{"compound": "CoCu6Pt", "space_group": "P-6m2", "system": "(0001)-plane biaxial strain: -1.5%", "method": "PBE", "unit-cell parameter a [angstrom]": 5.135, "lattice parameter c [angstrom]": 4.286, "theoretical density [g/cm3]": 10.78, "average nearest-neighbor distance [angstrom]": 2.544, "shortest Pt nearest-neighbour distance [angstrom]": 2.567, "longest Pt–neighbour distance in the first coordination sphere [angstrom]": 2.621}
{"compound": "ordered Sn0.25Ge0.75Se", "space_group": "Pm", "system": "(001)-plane biaxial strain: +0.75%", "method": "rev-vdW-DF2", "unit-cell parameter a [angstrom]": 4.454, "cell parameter along the b axis [angstrom]": 3.989, "lattice parameter c [angstrom]": 11.12, "theoretical density [g/cm3]": 5.482, "average nearest-neighbor distance [angstrom]": 2.617, "shortest Sn nearest-neighbour distance [angstrom]": 2.795}
{"compound": "BiS2Sb", "space_group": "P3m1", "system": "(0001)-plane biaxial strain: +1.2%", "method": "PBE+D3(BJ)", "unit-cell parameter a [angstrom]": 4.099, "lattice parameter c [angstrom]": 21.37, "theoretical density [g/cm3]": 6.326, "average nearest-neighbor distance [angstrom]": 2.794, "shortest S nearest-neighbour distance [angstrom]": 2.725, "longest S–neighbour distance in the first coordination sphere [angstrom]": 2.993}
{"compound": "ordered Cd0.5Zn0.5O", "space_group": "R3m", "system": "(0001)-plane biaxial strain: +0.5%", "method": "PBEsol", "unit-cell parameter a [angstrom]": 3.371, "lattice parameter c [angstrom]": 16.89, "theoretical density [g/cm3]": 6.288, "average nearest-neighbor distance [angstrom]": 2.015, "shortest Cd nearest-neighbour distance [angstrom]": 2.155, "longest Cd–neighbour distance in the first coordination sphere [angstrom]": 2.184}
{"compound": "gamma-Ca2SiO4", "space_group": "Pnma", "system": "+2.4% biaxial strain in the (010) plane", "method": "PBEsol", "unit-cell parameter a [angstrom]": 11.47, "cell parameter along the b axis [angstrom]": 6.595, "lattice parameter c [angstrom]": 5.193, "theoretical density [g/cm3]": 2.913, "average nearest-neighbor distance [angstrom]": 1.846, "shortest Si nearest-neighbour distance [angstrom]": 1.645, "experimental value": "Ca2SiO4 (Pnma): a = 11.371, b = 6.782, c = 5.091 Å (diffraction, on the paper's own axes); unstrained Ca2SiO4 (γ (olivine structure), Pnma): density 2.97 g/cm³ (293 K)"}
{"compound": "B7Dy5Fe2", "space_group": "Cmmm", "method": "PBE", "unit-cell parameter a [angstrom]": 7.935, "cell parameter along the b axis [angstrom]": 14.36, "lattice parameter c [angstrom]": 3.799}
{"compound": "PdPt3Ge2Si2", "space_group": "Pm", "system": "-2.4% biaxial strain in the (001) plane", "method": "PBE", "unit-cell parameter a [angstrom]": 5.659, "cell parameter along the b axis [angstrom]": 3.541, "lattice parameter c [angstrom]": 6.279, "theoretical density [g/cm3]": 11.79, "average nearest-neighbor distance [angstrom]": 2.465, "shortest Si nearest-neighbour distance [angstrom]": 2.420}
{"compound": "HfN4Nb3", "space_group": "R-3m", "method": "PBEsol", "unit-cell parameter a [angstrom]": 3.115, "lattice parameter c [angstrom]": 30.57, "theoretical density [g/cm3]": 9.954, "average nearest-neighbor distance [angstrom]": 2.198, "shortest N nearest-neighbour distance [angstrom]": 2.183, "longest N–neighbour distance in the first coordination sphere [angstrom]": 2.219}
{"compound": "ordered Hf0.5Ti0.5NbN2", "space_group": "P2/m", "system": "(001)-plane biaxial strain: -0.75%", "method": "r2SCAN", "unit-cell parameter a [angstrom]": 5.313, "cell parameter along the b axis [angstrom]": 3.081, "lattice parameter c [angstrom]": 5.463, "theoretical density [g/cm3]": 9.194, "average nearest-neighbor distance [angstrom]": 2.165, "shortest Hf nearest-neighbour distance [angstrom]": 2.175}
{"compound": "copper pyroarsenate (Cu2As2O7)", "space_group": "C2", "system": "(100)-plane biaxial strain: +1%", "method": "PBE", "remark": "not the ground state", "unit-cell parameter a [angstrom]": 7.575, "cell parameter along the b axis [angstrom]": 8.432, "lattice parameter c [angstrom]": 5.074, "theoretical density [g/cm3]": 4.362, "average nearest-neighbor distance [angstrom]": 1.747, "shortest As nearest-neighbour distance [angstrom]": 1.684, "experimental value": "unstrained Cu2As2O7 (monoclinic): density 4.67 g/cm³"}
{"compound": "Mg2O8Ti3", "space_group": "P6_3mc", "system": "uniaxial strain ∥ [0001]: +1.5%", "method": "PBEsol", "unit-cell parameter a [angstrom]": 5.887, "lattice parameter c [angstrom]": 9.495, "theoretical density [g/cm3]": 3.731, "average nearest-neighbor distance [angstrom]": 1.949, "shortest Mg nearest-neighbour distance [angstrom]": 1.960, "longest Mg–neighbour distance in the first coordination sphere [angstrom]": 2.120}
{"compound": "dimolybdenum nitride (Mo2N)", "space_group": "R-3m", "method": "PBE", "unit-cell parameter a [angstrom]": 2.901, "lattice parameter c [angstrom]": 14.95, "theoretical density [g/cm3]": 9.419, "average nearest-neighbor distance [angstrom]": 2.150, "shortest N nearest-neighbour distance [angstrom]": 2.150, "longest N–neighbour distance in the first coordination sphere [angstrom]": 2.150, "experimental value": "Mo2N (phase not stated): density 9.441 g/cm³ (X-ray density)"}
{"compound": "Ag3Ca2O6V", "space_group": "Fddd", "method": "PBE+U", "unit-cell parameter a [angstrom]": 6.871, "cell parameter along the b axis [angstrom]": 9.527, "lattice parameter c [angstrom]": 19.35}
{"compound": "HgMgTe3Zn", "space_group": "Imm2", "method": "r2SCAN", "unit-cell parameter a [angstrom]": 4.505, "cell parameter along the b axis [angstrom]": 4.521, "lattice parameter c [angstrom]": 19.17, "theoretical density [g/cm3]": 5.727, "average nearest-neighbor distance [angstrom]": 2.736, "shortest Hg nearest-neighbour distance [angstrom]": 2.827}
{"compound": "ordered Ge0.5Si0.5O2", "space_group": "P6_3", "method": "PBE", "unit-cell parameter a [angstrom]": 5.136, "lattice parameter c [angstrom]": 8.944, "theoretical density [g/cm3]": 2.677, "average nearest-neighbor distance [angstrom]": 1.645}
{"compound": "HfKLaO6Sn", "space_group": "P4mm", "method": "PBEsol", "unit-cell parameter a [angstrom]": 4.064, "lattice parameter c [angstrom]": 8.164, "theoretical density [g/cm3]": 7.034, "average nearest-neighbor distance [angstrom]": 2.188, "shortest O nearest-neighbour distance [angstrom]": 2.014, "longest O–neighbour distance in the first coordination sphere [angstrom]": 2.077}